DFT results

Within HSE06, palmierite-type Ba3Nb2O8 is found to have a volume of 17.5 Å³/atom. Experiment gives Ba3Nb2O8 (R-3m) a volume of 17.29 Å³/atom (diffraction).

Within r2SCAN, Ruddlesden-Popper Ba2ZrO4 in I4/mmm is found to have a volume of 16.9 Å³/atom. As measured, Ba2ZrO4 (I4/mmm) has a volume of 17.16 Å³/atom (diffraction).